DFT results

N12 predicts that ordered Ga₀.₇₅Al₀.₂₅As (P-4m2) has a V/N of 22.5 Å³ per atom.
r2SCAN predicts that Rh₃CaSiGe (P-6m2) has a V/N of 16.6 Å³ per atom.
PET-OMat-S+D3(BJ) (machine-learned potential) gives Cu2ZnSiS4 (Pmn21) a V/N of 17.6 Å³ per atom. As measured, it has a volume of 18.26 Å³/atom (296 K, diffraction).
HISS+SOC gives Pt2Cu2AsPS4 (Cm) (at 12 GPa) a V/N of 15.6 Å³ per atom.
SevenNet-0 (machine-learned potential) gives Al₄Ir₆VTa (I4/mmm) (uniaxially strained by +2.4% along [001]) a V/N of 14.2 Å³ per atom.
r2SCAN gives Ti2Ge (P-62m) a V/N of 16.2 Å³ per atom.
SOGGA11-X predicts that InLiTe₂ (P-3m1) has a V/N of 27.6 Å³ per atom.
r2SCAN+SOC predicts that SrLaAg2Si2 (P-3m1) has a V/N of 24.4 Å³ per atom.